{"compound": "Cu", "space_group": "Fm-3m", "experiment": "volume 11.49 Å³/atom (180 K, diffraction)", "method": "optB88-vdW", "atomic volume [Å³ per atom]": 11.8}
{"compound": "Cr2GaN", "space_group": "R3m", "system": "spin-restricted", "method": "PBEsol", "atomic volume [Å³ per atom]": 10.7}